Within DFT (PBEsol), cubic RhNiCuGa in F-43m, cubic is found to have a bulk modulus of 205 GPa.
Within DFT (PBEsol), Rh2PdAuNi4Ge4 in I4mm (+0.8% biaxial strain in the (001) plane) (remark: without LO-TO splitting) is found to have a highest zone-center phonon frequency of 311 cm-1.
Within PET-OMat-S (machine-learned potential), tetragonal In<sub>2</sub>Ga<sub>2</sub>AlAs<sub>5</sub> in I-4m2, tetragonal is found to have a volume of 26.0 Å³/atom.
NbWTiC3 in P3m1 (on the lattice of NbWSiC3) was studied in HSE06 hybrid DFT, where its lowest optical phonon at the zone centre (negative if imaginary) equals 66.23 cm⁻¹.
rhombohedral Ca<sub>2</sub>Zn<sub>5</sub>O<sub>7</sub> in R3m, rhombohedral was studied in r2SCAN meta-GGA (remark: without LO-TO splitting), where its highest zone-center phonon frequency equals 638 cm-1.
1T-SnSe2 in P-3m1 was studied in HSE06+D3, where its computed smallest direct gap equals 1.959 eV. In experiments on SnSe2 (P-3m1), the smallest direct gap is 1.62 eV (CdI2 type (C6), direct transition, optical absorption).
orthorhombic AgInC<sub>4</sub>P<sub>2</sub>N<sub>2</sub> in Cmm2, orthorhombic was studied in HSE06 hybrid DFT, where its computed band gap equals 4.36 eV.
monoclinic Tl<sub>3</sub>TeCl in C2/m, monoclinic was studied in rVV10, where its bulk modulus equals 21 GPa.
Within MACE-MPA-0 (machine-learned potential), HfRuIr6 in P4/mmm is found to have a volume of 15.0 Å³/atom.
Within DFT (PBEsol), rhombohedral LaInTe<sub>2</sub> in R3m, rhombohedral (+2% axial strain in the [11-20] direction) is found to have a lowest optical phonon at the zone centre (negative if imaginary) of 51.09 cm⁻¹.
MgNbNi2 in P4/mmm was studied in AM05 (remark: doubtful), where its density of states within about 0.2 eV of the Fermi level equals 0.619 states/eV per atom and its mean Fermi velocity equals 3.780 10⁵ m/s.
Within r2SCAN meta-GGA, CuPbAsO4 in P-1 (+0.75% biaxial strain in the (001) plane) (remark: without LO-TO splitting) is found to have a highest zone-center phonon frequency of 817 cm-1.
LiYPtSn in F-43m was studied in WC, where its computed smallest direct gap equals 1.329 eV.
rhombohedral Pd<sub>2</sub>Ni<sub>3</sub>Sn<sub>2</sub> in R-3m, rhombohedral was studied in r2SCAN meta-GGA, where its volume equals 14.6 Å³/atom.
δ′-Ti<sub>2</sub>N in I4<sub>1</sub>/amd, tetragonal was studied in HSE06 hybrid DFT, where its formation energy equals -1.41 eV/atom. In experiments on Ti2N (P42/mnm), the formation enthalpy is -397.4 kJ/mol, or -1.373 eV/atom (handbook value quoted as experimental).
Within HSE12, VFeF6 in R-3 (+1% biaxial strain in the (0001) plane) (remark: doubtful) is found to have a computed band gap of 3.47 eV.
Within r2SCAN meta-GGA, tetragonal LaNiRuSi<sub>2</sub> in I-4m2, tetragonal (at the lattice parameters of LaNiRuGe<sub>2</sub>) is found to have a mean distance to the nearest neighbour of 2.552 Å and a mean distance from the Si site to its 4 nearest neighbours of 2.375 Å.
monoclinic LiTcCl<sub>6</sub> in C2/m, monoclinic was studied in HSE06 hybrid DFT (remark: doubtful), where its computed smallest direct gap equals 0.802 eV.
Within HSE06 hybrid DFT, tetragonal YGe<sub>2</sub> in I4/mmm, tetragonal (remark: without LO-TO splitting) is found to have a highest zone-center phonon frequency of 298 cm-1.
orthorhombic Au<sub>3</sub>Ag<sub>2</sub> in Immm, orthorhombic was studied in DFT (PBEsol) (remark: without LO-TO splitting), where its highest zone-center phonon frequency equals 156 cm-1.
Within r2SCAN meta-GGA, monoclinic CaMgHfZrN<sub>4</sub> in P2/m, monoclinic is found to have a formation energy of -1.67 eV/atom.
Within DFT (PBEsol), orthorhombic V<sub>3</sub>WSi<sub>2</sub> in Fmm2, orthorhombic is found to have a density of states within about 0.2 eV of the Fermi level of 1.026 states/eV per atom, a shear modulus (Hill average) of 114.0 GPa, a Young's modulus (Hill average) of 292.4 GPa, a Drude plasma energy (mean over directions) of 3.583 eV, a resistivity times mean free path, ρλ (mean over directions) of 10.00 10⁻¹⁶ Ω m² and a Poisson's ratio (Hill average) of 0.282.
β-C<sub>2</sub>H<sub>2</sub>O<sub>4</sub> (under an applied pressure of 1 GPa) was studied in r2SCAN+D3(BJ), where its volume equals 8.7 Å³/atom. Experimentally, C2H2O4 (P21/c) at ambient pressure has a volume of 9.70 Å³/atom (228 K, diffraction).
Within r2SCAN meta-GGA, tetragonal Ag<sub>2</sub>ZnHfTe<sub>4</sub> in I-42m, tetragonal is found to have a mean electron effective mass of 0.53 m_e.
Within SG4, cubic V<sub>2</sub>MoRu in Fm-3m, cubic is found to have a volume of 13.5 Å³/atom.
Within r2SCAN meta-GGA, trigonal Co<sub>2</sub>Zn<sub>2</sub>Ge in P-3m1, trigonal (-1.6% axial strain in the [11-20] direction) is found to have a lattice constant a of 3.945 Å, a lattice constant c of 4.956 Å, a density of 8.086 g/cm³, a mean distance to the nearest neighbour of 2.390 Å, a shortest distance from Co to its first shell of neighbours of 2.332 Å and a longest distance from Co to its first shell of neighbours of 2.604 Å.
tetragonal ScAl<sub>4</sub>N<sub>5</sub> in I4/m, tetragonal was studied in r2SCAN meta-GGA, where its mean electron effective mass equals 0.49 m_e.
Within r2SCAN meta-GGA, trigonal Ba<sub>3</sub>Se<sub>2</sub>Te in P-3m1, trigonal is found to have a lattice constant a of 4.791 Å, a lattice constant c of 11.77 Å, a density of 4.951 g/cm³ and a mean distance to the nearest neighbour of 3.369 Å.
monoclinic MgZn<sub>2</sub>Se<sub>2</sub>Te in Cm, monoclinic was studied in r2SCAN0, where its computed smallest direct gap equals 3.382 eV.
Within HSE06 hybrid DFT, tetragonal Sr<sub>4</sub>BaTe<sub>5</sub> in I4/mmm, tetragonal is found to have a computed smallest direct gap of 2.419 eV.
Within AFQMC, monoclinic MgB<sub>2</sub>SeS<sub>3</sub> in Cm, monoclinic is found to have a cohesive energy of 4.303 eV/atom.
Within r2SCAN meta-GGA, BaO$_{6}$Se$_{2}$Sr in R-3, No. 148 (+0.5% strain applied along the [1-100] axis) (remark: without LO-TO splitting) is found to have a highest zone-center phonon frequency of 793 cm-1.